Simulation summary

Compound, Symmetry, System, Theory, Volume [Å³/atom], lab value
Mg2P2Sr, P-3m1, -, AM05, 23.2, -
Ge2Si3Sn, Imm2, -, PBEsol, 23.1, -
C3Cd2N6Zn, C2/m, (010)-plane biaxial strain: +2%, optB88-vdW, 13.0, -
IrSe4Sn, P-1, -, r²SCAN+D3(BJ), 23.1, -
Ca4Pt, Pm-3m, -, HISS, 37.4, -
Cd2MgO5Zn2, R3m, -, HSE06, 13.6, -
Cu4Ge2Ti3, P-62m, -, vdW-DF3-opt1, 13.8, -
ScSiTi, P4/nmm, -, r2SCAN, 18.1, -
β-GaS, -, uniaxially strained by +2% along [11-20], HSE06+D3, 22.2, unstrained GaS (P63/mmc): volume 21.57 Å³/atom (diffraction)
Ta2HfW5, Pmm2, -, r²SCAN+SOC, 17.2, -
In2Li2Se3Te, C2, -, MACE-MPA-0 (machine-learned potential), 28.5, -
Na2Te5, C2/m, -, PBEsol, 32.3, -